Calculated properties

formula; symmetry; case; theory; remark; theoretical Eg [eV]; expt.
delafossite CuScO2; R-3m; under an applied pressure of 1.5 GPa; HSE06; -; 3.6; CuScO2 (3-layer polytype, R-3m) at ambient pressure: optical gap = 3.88 eV (powder, UV-vis absorption spectra)
TlGaO2; Fd-3m; at 5 GPa; LDA; -; 2.2; -
InGaTe2; P-6m2; -; PBE+D3(BJ); doubtful: the gap is so narrow that the bands may be crossed or inverted; 0.1; -
PdKCsBr4; Pmmm; -; LDA; -; 1.1; -
Al2GaInP4; Pm; -; HSE06@PBE; -; 2.2; -
AlCuRu; F-43m; in the unit cell of CoCuAl; PBEsol; -; 0.0; -
4H-SiC; P63mc; -; HSE06; -; 3.2; band gap = 3.3 eV (4H)
Ag3Se2; P-42_1m; in the unit cell of Cu3Se2; PBE; -; 0.0; -
wurtzite CdS; P63mc; -2.4% biaxial strain in the (0001) plane; GW (G0W0 from PBE); -; 1.8; unstrained CdS (P63mc): band gap = 2.4 eV (295 K)
Ta2N2PBr; Pc; -; PBE+D3(BJ); -; 0.0; -
Ti5Al3N8; C2/m; -; PBEsol; -; 0.0; -
Bi2Te3; -; sheet; PBEsol; -; 0.9; -